Calculated properties

[AM05] FeTaO4 (P21/c), +2.4% uniaxial strain along [100]: largest spin moment on one atom = 3.848 μB; vs lab value: unstrained FeTaO4 (P42/mnm): ordered moment = 2.96 μB (for Fe, 77 K)
[PBEsol] Ge2 Hf1 Ti1 (Pmma, no. 51), (001) biaxial strain, ε = +1%: longest distance from Hf to its first shell of neighbours = 3.057 Å, strain normal to the (001) plane = -1.414 %
[r2SCAN] rutile-type silicon dioxide: calculated smallest direct gap = 6.309 eV; vs lab value: optical gap = 8.75 eV (single crystal, 290 K, optical absorption threshold)
[PBE] BaSrTi2O6 (BST50) (P4/mmm, no. 123), (100) biaxial strain, ε = -0.75%: mean electron effective mass = 0.55 m_e